DFT results

DFT (PBE) run on calcite-type aluminium orthoborate finished: V/N = 8.1 Å³/atom [lab value: volume 7.91 Å³/atom (diffraction)]
r2SCAN meta-GGA run on cubic aluminum monophosphide, (001) biaxial strain, ε = -0.8% finished: V/N = 20.3 Å³/atom
DFT (PBEsol) run on Ga2PSb (P4/mmm), lattice fixed to that of In2PSb finished: avg. NN distance r_NN = 2.881 Å, average distance from the Ga site to its 6 nearest neighbors = 2.891 Å
HSEsol run on Ti4N4SO (Cm) finished: computed direct gap E_g,dir = 2.951 eV
r2SCAN meta-GGA run on Mo2WTaS8 (P3m1) (remark: doubtful: it includes the strain energy of another functional's geometry) finished: formation enthalpy = -1.03 eV atom⁻¹
DFT (PBE) run on Ge3Si3N8 (R3), (0001) biaxial strain, ε = -1.5% (remark: doubtful) finished: directionally averaged hole effective mass (harmonic mean) = 1.301 m₀
RPBE run on boron nitride (BN), two-dimensional structure (remark: without LO-TO splitting) finished: highest optical phonon frequency at Γ = 1372 cm-1
HSE06@PBE run on barium sulphite (BaSO3) (P21/m), lattice fixed to that of PbSO3 finished: computed direct gap E_g,dir = 5.756 eV
MS2 run on RuFe (R-3m) (remark: not the ground state) finished: D(E) averaged from about 0.2 eV below to about 0.2 eV above E_F = 0.950 states/eV per atom, ⟨v_F⟩ = 4.821 10⁵ m/s, spin polarization near E_F = 3.38 %, max. atomic spin moment m_s = 2.028 μ_B
DFT-LDA run on Ti4GeSi7 (C2), +1% strain applied along the [001] axis (remark: doubtful: the average over energy may be far from the value at the Fermi level itself, and can even change the other way) finished: D(E) averaged from about 0.4 eV below to about 0.4 eV above E_F = 0.366 states/eV per atom
vdW-DF2 run on Co5Cu (P-62m), +2.4% uniaxial strain along [1-100] finished: D(E) averaged from about 0.2 eV below to about 0.2 eV above E_F = 0.732 states/eV per atom, spin polarization near E_F = -61.40 %, max. atomic spin moment m_s = 1.601 μ_B
r2SCAN meta-GGA run on Ti3NbSi2Ge2 (Pmmm), +1% strain applied along the [001] axis finished: length of lattice vector a = 3.616 Å, b lattice parameter = 4.568 Å, cell length c = 7.556 Å, density = 5.828 g cm⁻³, avg. NN distance r_NN = 2.608 Å, min. Ti–1NN distance = 2.592 Å
HSE06@PBE run on ZnCdCl4, two-dimensional structure, +3% in-plane biaxial strain finished: CBM depth below vacuum = 3.82 eV
PBE+D3(BJ) run on MoSSe (P-3m1), (0001) biaxial strain, ε = -4.5% finished: lowest Γ-point phonon frequency excluding acoustic modes (imaginary reported as negative) = 35.15 cm-1
DFT (PBEsol) run on Pb2TiBeSr (P4/nmm), under biaxial strain of +1.5% in the (001) plane, other dimensions fixed (remark: doubtful) finished: magnetic moment per atom = 0.25 Bohr magnetons per atom
GFN1-xTB (tight binding) run on NiCo3Si4 (R3), under biaxial strain of +1.5% in the (0001) plane, other dimensions fixed finished: E(ε) − E(0) = 6.144 meV/atom, average in-plane stress (σ_xx + σ_yy)/2 (tensile > 0) = 5.109 GPa
r2SCAN meta-GGA run on TaWNbSi6 (I4mm) finished: D(E) averaged from about 0.2 eV below to about 0.2 eV above E_F = 0.214 states/eV per atom
DFT (PBE) run on Ga6PdCe (P4/mmm) finished: magnetic moment per atom = 0.07 Bohr magnetons per atom [lab value: saturation moment per atom 0.1375 μB (layered tetragonal, single crystal, in a saturating field, 2 K, SQUID magnetization)]
PBEsol+D3 run on zinc-blende gallium bismide finished: V/N = 31.0 Å³/atom
HSEsol run on Li3SbNi2O6 (C2/m), C2/m site ordering, fraction of unlike pairs = 56% (remark: doubtful: it includes the strain energy of another functional's geometry) finished: energy measured from that of the C2/m ordering with an unlike-pair fraction of 67% = 47.00 meV/atom
LAK run on TiO2 (Fd-3m) finished: V/N = 24.9 Å³/atom [lab value: TiO2 (P42/mnm): volume 10.39 Å³/atom (diffraction)]
DFT (PBE) run on GaCu2ScO4 (P-3m1), lattice fixed to that of ScCu2InO4 finished: computed direct gap E_g,dir = 0.774 eV
MACE-MPA-0 (machine-learned potential) run on MoCrN2 (P-6m2) (remark: not the ground state) finished: V/N = 9.5 Å³/atom
DFT (PBE) run on C15 Ni2Sc finished: V/N = 13.8 Å³/atom [lab value: volume 13.84 Å³/atom (diffraction)]
DFT (PBEsol) run on BiVBr6, sheet, +1% uniaxial strain along a shortest lattice vector finished: max. atomic spin moment m_s = 1.874 μ_B
SevenNet-l3i5 (machine-learned potential) run on MoTiN2 (P3m1) finished: V/N = 10.1 Å³/atom
DFT (PBEsol) run on Ag3Mn2La (P6/mmm) finished: formation enthalpy = 0.15 eV atom⁻¹
AM05 run on CsTe2Se6 (R-3m) finished: D(E) averaged from about 0.4 eV below to about 0.4 eV above E_F = 0.504 states/eV per atom
r2SCAN meta-GGA run on PtNi3Si4 (Pm), +1.2% strain applied along the [001] axis finished: V/N = 12.8 Å³/atom
SevenNet-l3i5 (machine-learned potential) run on TiSi3C3Sn (P3m1) finished: V/N = 14.3 Å³/atom
DFT (PBE) run on Fe2SrP2 (I4/mmm), at 2.5 GPa finished: computed band gap = 0.00 eV [lab value: Fe2SrP2 (I4/mmm) at ambient pressure: band gap 0 eV (a metal, no gap)]
TPSS run on ZnY2P2Br2 (R3m) (remark: doubtful: it includes the strain energy of another functional's geometry) finished: formation enthalpy = -1.18 eV atom⁻¹